Compound  Symmetry  Case  Functional  Volume [Å³ per atom]  experimental value
AlScTe2H2  No. 25  -  PBE  18  -
hexagonal Laves phase Cr2Ta  -  P = 15 GPa  PBEsol  13  Cr2Ta (P63/mmc) at ambient pressure: volume = 14.11 Å³/atom (diffraction)